Simulation summary

hybrid DFT (HSE06) predicts that the zinc aluminum telluride Zn₃Al₂Te₆ (space group C2) has a calculated minimum direct energy gap of 2.32 eV.

r²SCAN+rVV10 predicts that the (0001) surface of PbSiTe3 (space group P-31m) has an E_vac − EF of 5.40 eV.

DFT (r2SCAN) predicts that the lead yttrium fluoride PbY₂F₈ (space group C2/m) has a shear modulus μ of 25 GPa and a Young's modulus of elasticity of 69 GPa.

DFT (PBEsol) predicts that Ti₆Rh₇Al₁₆ intermetallic (space group Fm3̄m) has a formation energy from the elements of -0.74 eV atom⁻¹.

r²SCAN+U+rVV10 gives CoHPO₃·H₂O (space group Pca2₁) a mean atomic volume of 9.8 A^3/atom. Experiment gives CoHPO3·H2O (Pca21) a volume of 10.02 Å³/atom (diffraction).

DFT (r2SCAN) gives AsLiO₄Rb₂ (space group Cmc2₁) a mean atomic volume of 16.7 A^3/atom. In the lab, AsLiO4Rb2 (Cmc21) shows a volume of 16.88 Å³/atom (diffraction).

DFT (r2SCAN) gives double perovskite Ba₂MoO₆Zn a net magnetization of 0.00 μB per atom.

DFT (r2SCAN) gives the (111) surface of Na4VO4 (space group P-1) (remark: may be polar) a surface energy per unit area of 0.50 J/m2.